Calculated properties

[r²SCAN] gallium(III) antimonide (GaSb), +0.8% (111) biaxial strain: a-axis lattice constant = 6.157 Å, ρ_calc = 5.449 g/cm³, mean NN distance = 2.657 Å, minimum distance from Sb to its nearest neighbors = 2.657 Å, largest Sb–ligand distance in the first coordination shell = 2.669 Å, strain along the (111) plane normal = -0.350 % [observed: unstrained GaSb (zincblende, F-43m): a = 6.096 Å (300 K), density = 5610 kg/m³, or 5.61 g/cm³ (298 K)]
[r²SCAN] Rb2PbF2Cl2 (I4/mmm): softest optical mode frequency at q = 0 (negative if unstable) = -56.47 cm^-1
[PBEsol+D3(BJ)] BaSrSeTe (R3m, No. 160): calculated electronic band gap = 1.61 eV
[r²SCAN] Ru5Ti (Cmmm, No. 65): volume per atom = 14.0 Å³ per atom
[PET-OMAD-S (machine-learned potential)] ordered Ta2.5Nb0.5Ru (I4/mmm, No. 139): aggregate shear-wave velocity VS = 2.239 km/s, ΘD (elastic) = 294.0 K
[HSE] B4P3Sb (Amm2, No. 38), -0.75% [100] uniaxial strain: calculated smallest valence-to-conduction band gap at the same k-point = 1.134 eV
[r²SCAN+rVV10] AlCa2Sr (P4/mmm, No. 123): formation energy from the elements = -0.08 eV/atom
[vdW-DF3-opt2] NbRbCs2Se3Te (Cm, No. 8): formation energy from the elements = -1.07 eV/atom
[GGA-PBEsol] ZrAuAsO5 (C2/c, No. 15) (remark: doubtful): reciprocal of the direction-averaged inverse hole effective mass = 3.565 m0
[GGA-PBEsol] Ag3SbS2Se2 (C2, No. 5): formation energy from the elements = -0.08 eV/atom
[HISS] CoBaAsO6 (P312, No. 149): max. atomic spin moment ms = 1.729 Bohr magnetons
[GGA-PBEsol] copper aluminium disulphide (CuAlS2) (P63/mmc, No. 194), -1.2% [11-20] uniaxial strain: volume per atom = 18.1 Å³ per atom [observed: unstrained CuAlS2 (I-42d): volume = 18.38 Å³/atom (diffraction)]
[LDA] Zn3BeS2Se2 (Amm2, No. 38): formation energy from the elements = -0.81 eV/atom
[HSEsol] Hf2SnPtTe8 (P3m1): calculated electronic band gap = 0.00 eV
[PET-OMat-S (machine-learned potential)] Ru2Pt3 (R-3m), +0.8% biaxial strain in the (0001) plane: volume per atom = 15.0 Å³ per atom
[PET-OMAD-S (machine-learned potential)] W2VB2 (P4/mbm, No. 127): volume per atom = 10.7 Å³ per atom